HgZn₆O₇ in P2₁; DFT-HSE06; computed lowest direct bandgap: 1.72 eV; ρ: 6.63 g/cc; decomposition energy (negative if stable): 35 meV atom⁻¹
Ba₁₆TiOsW₆O₄₀ in Cm; DFT-HSE06; computed band gap with SOC: 1.98 eV; decomposition energy (negative if stable): 11 meV atom⁻¹
SnSiO₄ in I4₁/amd; DFT-HSE06; computed lowest direct bandgap: 4.25 eV
TiCuGe(114) slab in I4/mmm; RPBE; RPBE-calculated hydrogen adsorption energy ΔE_H*: -0.53 eV; RPBE-calculated nitrogen adsorption energy ΔE_N*: -0.44 eV; RPBE adsorption energy difference E_ads(H) − E_ads(N): -0.09 eV
Pt4Ga3Ge5 in P-43m, (111) surface; DFT-r2SCAN; surface formation energy: 0.84 J/m2
Cd₃Al₂Si₃P₈ in Pc; DFT-HSE06; computed band gap Eg: 2.29 eV
NbSn2 in I4/mcm; DFT-r2SCAN; compression modulus: 103 GPa
monoclinic Cu₂GeS₃, carriers: holes; HSE06 with spin-orbit coupling where it matters, at 300 K; valence-band DOS effective mass md* from HSE06: 1.19 m_e
V3Si in P42/n; DFT-PBEsol; ρ: 5.73 g/cc; decomposition energy (negative if stable): 137 meV atom⁻¹; D(EF): 0.87 per eV per atom; vs measured: V3Si (cubic, Pm-3n): density 5.74 g/cm³ (theoretical density)
CdGaON in P-3m1; DFT-r2SCAN; rigidity modulus: 39 GPa; E-modulus: 106 GPa
Heusler Pd2TiSn in Fm-3m; DFT-r2SCAN; ρ: 9.53 g/cc; decomposition energy (negative if stable): 25 meV atom⁻¹; atomisation energy per atom: 4.64 eV per atom; D(EF): 0.57 per eV per atom
NiGe₂O₆(100) slab in P4₂/mnm, no spin; DFT-r2SCAN; surface formation energy: 1.26 J/m2
NaGe₃₀MoTe₈Se₂₄(10-11) slab in R3m; r2SCAN+rVV10; surface formation energy: 0.35 J/m2
Ti₅ZnSb₃ in P6₃/mcm; DFT-PBEsol; computed band gap Eg: 0.00 eV
stannite-type Cu₂CdSnSe₄; r2SCAN+rVV10; elongation of the Wulff polyhedron: 1; equilibrium crystal shape (ECS) flatness: 1.38; proportion of the equilibrium particle surface occupied by the dominant facet type: 25 %; average surface energy of the equilibrium crystal shape: 0.54 J/m2; 5 nm particle formation energy: -0.332 eV per atom; equilibrium morphology sphericity: 0.94
NaH₂PO₄(10-1) slab in P2₁/c; DFT-r2SCAN (remark: perhaps lowered by a distortion); surface formation energy: 0.36 J/m2
zinc-blende ZnS in F-43m; r2SCAN+rVV10; rigidity modulus: 35 GPa; E-modulus: 93 GPa; vs measured: shear modulus 30.9 GPa (isotropic average of measured elastic constants), Young's modulus 74.5 GPa (Cleartran)
NaGd₂Os₅Si₅ in P4/nmm; DFT-r2SCAN (remark: the magnetic order is undecided); site magnetic moment (max.): 7.10 μ_B; magnetisation μ0M: 0.75 T; magnitude of the spin polarization at the Fermi level: 5 %; energy by which FM order is favored over the best competing order: 0.0 meV per magnetic atom
Cu4TiS4 in R3m, P on S's site; the study of a defect (r2SCAN, against HSE06's band edges); defect formation energy at mid-gap under the most favorable growth conditions: 1.01 eV
Ga₂HfS₄ in P3m1; r2SCAN+rVV10; mean atomic volume: 22.1 A^3/atom
ZrSiBi in I4/mmm; r2SCAN+rVV10; rigidity modulus: 69 GPa; E-modulus: 167 GPa
Rb₂Li₂SeS in P4mm; r2SCAN+rVV10; net magnetic moment μ: 0.00 μB/atom
Ir₃Si₂(11-20) slab in P-3m1; DFT-r2SCAN; E_vac − EF: 5.11 eV
Ru4Ge3 in I-43d, (100) surface; DFT-r2SCAN; E_vac − EF: 4.81 eV
La₃Sc₂Ga₃O₁₂ in Ia-3d; DFT-PBEsol; ΔHf: -3.02 eV per atom
CsSe₂ in I4/mcm; a learned potential, on a structure that the potential relaxed and DFT didn't; volume after relaxation with a machine-learning interatomic potential instead of DFT: 34.93 A^3/atom; formation energy from a machine-learning potential on its own relaxed structure without DFT relaxation: -0.695 eV per atom; MLIP energy above competing phases (MLIP-relaxed structure, no DFT relaxation): 153 meV atom⁻¹
Sr₂MgSb₂ in P4₂/mcm; r2SCAN+rVV10; rigidity modulus: 21 GPa; E-modulus: 53 GPa
BaSr₂ONF in Pnma; DFT-HSE06; ΔHf: -2.11 eV per atom
FeNi₃ in Pmmn; DFT-r2SCAN; compression modulus: 210 GPa
Ti4Ni15Sb in P4/m; DFT-r2SCAN; ΔHf: -0.38 eV per atom
CuAsF₆(10-2) slab in C2/m; DFT-r2SCAN; E_vac − EF: 6.22 eV
La₄PtSe₃ in Cmmm; r2SCAN+rVV10; mean atomic volume: 28.3 A^3/atom